SrAuSn (Pnma): theory against experiment

Volume. Calculations give 26.49 Å³/atom with r²SCAN. In the lab it is 25.91 Å³/atom (diffraction).